Computed values

Al1 H3 (Pnnm, no. 58), (010) slab, 11.0 Å thick layer
functional: GGA-PBE
EA: 3.36 eV

Pb5 S4 Te1 (I4/m, no. 87), (110) slab, 6.7 Å thick layer
functional: HSE06@PBE
EA: 3.18 eV

beta-InSe, sheet, 1L
functional: PBE+D3(BJ)
EA: 4.41 eV
measured: InSe (layered, R3m): electron affinity 4.45 eV (few layers)

β-Si₃N₄, (0001) slab, 5.8 Å thick layer
functional: r²SCAN
EA: 3.64 eV
measured: Si3N4 (amorphous): electron affinity 2 eV

Ca1 I2 (Pnnm, no. 58), (001) slab, 11.4 Å thick layer
functional: GGA-PBE
EA: 2.50 eV

Hf1 O2, (001) film, ~13 Å thick, outermost O replaced by Se
functional: GGA-PBE
EA: 4.03 eV

Mg2CdZnO4 (R3m), (11-20) surface, 4.7 Å film
functional: GGA-PBE
EA: 4.08 eV

Al1 Ga1 N2 (P3m1, no. 156), (112̄0) slab, 9.5 Å thick layer
functional: GGA-PBE
EA: 3.58 eV

As1 Ir2 S2 Sb1 (P2₁, no. 4), (001) slab, 11.8 Å thick layer
functional: GGA-PBEsol
EA: 4.60 eV

Al2 As1 Sb1 (P4̄m2, no. 115), (100) slab, 19.1 Å thick layer
functional: HSEsol
EA: 4.13 eV

Pb3Se2Te (P21/m), (010) surface, 4.4 Å film
functional: r²SCAN
EA: 3.28 eV

Bi1 Sb3 Te6 (Cm, no. 8), sheet, 2 ML
functional: r2SCAN+D4
EA: 4.22 eV